Calculated properties

a (010)-oriented orthorhombic Al5As3PSb surface (Imm2) (thickness t = 4.1 Å) was studied in r2SCAN meta-GGA, where its CBM depth below vacuum equals 3.6 eV.
Within HSE06 hybrid DFT, Pb substituting for Ga (next to 1 Al and 3 Se) in a sheet of Al4Ga2Te3Se3 (25% Pb) (remark: doubtful) is found to have a CBM depth below vacuum of 4.3 eV.
Within DFT (PBE), a 2D form of rhombohedral Bi2GeTe4 (R3m) (number of layers: 1) is found to have a calculated band gap E_g of 0.4 eV. In experiments on bulk Bi2GeTe4 (R-3m), the band gap is 0.2 eV (0 K).
monoclinic O4TiV (Pc) was studied in LDA+U, where its magnetization M equals 0.2 μ_B/atom.
Within DFT (PBEsol), a (001)-oriented cubic Fe surface (Fm-3m) (thickness t = 13.6 Å) (remark: doubtful) is found to have a surface formation energy of 3.8 J/m^2. When Fe (phase not stated) is measured, the mean surface energy is 2.1 J/m² (generally measured just below melting point).
Within r²SCAN+rVV10, a P substitutional on Se (site 7 of 7) in monoclinic Mo2SSe7W2 (Cm) (1 out of 14) (remark: doubtful: it includes the strain energy of another functional's geometry) is found to have a substitutional energy of 1.4 eV.
Within PBE+D3(BJ), a 2D form of monoclinic BiSb3Se3Te3 (Cm) (number of layers: 1) is found to have a cleavage energy E_cl of 0.4 J/m^2.
Within DFT-LDA, Si substituting for N (site 1 of 2) in BN (P-6m2) (1 in 24) (remark: doubtful: it includes the strain energy of another functional's geometry) is found to have a substitutional energy of 8.9 eV.
Within r2SCAN meta-GGA, the (10-10) surface of Nb2CN (R-3m) (4.5 Å film) (remark: doubtful: it includes the strain energy of another functional's geometry) is found to have a surface formation energy of 2.8 J/m^2.
Within DFT (PBEsol), a (010)-oriented orthorhombic Se2Ti9 surface (Pbam) (thickness t = 7.7 Å) is found to have a surface formation energy of 1.6 J/m^2.
Within PET-OMAD-S (machine-learned potential), orthorhombic Ge3PbSi2 (Pmn2_1) is found to have a Debye temperature Θ_D from the average sound velocity of 272.6 K.
The (11-20) surface of wurtzite AlAs (P63mc) (10.0 Å film) was studied in DFT (PBEsol), where its surface formation energy equals 0.7 J/m^2.
Within DFT (PBEsol), a (11-20)-oriented rhombohedral GeSSeSn surface (R3m) (thickness t = 8.0 Å) is found to have an ionization potential (IP) of 4.7 eV.
a (11-20)-oriented trigonal CoFeMn surface (P3m1) (thickness t = 6.1 Å) was studied in DFT (PBEsol) (remark: doubtful), where its vacuum work function equals 4.2 eV.
Within DFT (PBE), a (10-10)-oriented hexagonal NW surface (P6_3mc) (thickness t = 7.6 Å) is found to have a mean nearest-neighbour (NN) spacing of 1.981 Å, a z_max − z_min of the slab's atomic positions of 5.969 Å and a shortest nearest-neighbor distance of 1.925 Å.
Neutral interstitial O in trigonal PtS2Se2Sn (P3m1) (24-atom simulation cell) was studied in HSE06 hybrid DFT, where its calculated max. energy gap near E_F equals 1.078 eV and its calculated electronic gap between occupied and empty levels equals 1.078 eV.
P substituting for Si (site 2 of 4) in MoSi2C3 (P3m1) (1 in 16) was studied in DFT (PBE), where its unit-cell edge length a equals 3.098 Å, its unit cell dimension c equals 16.14 Å, its mean distance between the dopant and its 4 nearest neighbours equals 1.836 Å and its change in cell volume per atom equals -0.494 %.
An I substitutional on Se in monoclinic SSeSn (P2_1/m) (1 out of 8) was studied in DFT-LDA, where its calculated max. energy gap near E_F equals 0.562 eV and its calculated electronic gap between occupied and empty levels equals 0.000 eV. When SSeSn (alloy, P-3m1) is measured, the band gap is 1.59 eV (nanostructure, diffuse reflectance).
a (110)-oriented cubic AgAlRhRu surface (F-43m) (thickness t = 8.7 Å) was studied in PET-OMat-S (machine-learned potential), where its surface formation energy equals 1.4 J/m^2.
a (010)-oriented monoclinic HfO2 surface (P2_1/c) (thickness t = 10.3 Å) was studied in DFT (PBE) (remark: doubtful: it includes the strain energy of another functional's geometry), where its surface formation energy equals 2.6 J/m^2.
a (11-20)-oriented trigonal Al2InP3 surface (P3m1) (thickness t = 4.0 Å) was studied in DFT (PBE), where its surface formation energy equals 0.6 J/m^2.
Within PBE+D3(BJ), monoclinic Al3C2GaO2 (Pm) is found to have a ΔE_mix vs. R3m Ga2CO and R3m Al2CO of -19.74 meV atom⁻¹.
Within DFT (PBE), MgCd2Zn3O6 (Cm) is found to have a hole effective mass m_h* harmonically averaged over directions of 0.400 mₑ.
a (001)-oriented CrB-type CaSi surface (thickness t = 11.7 Å) was studied in PW91, where its vacuum work function equals 3.4 eV.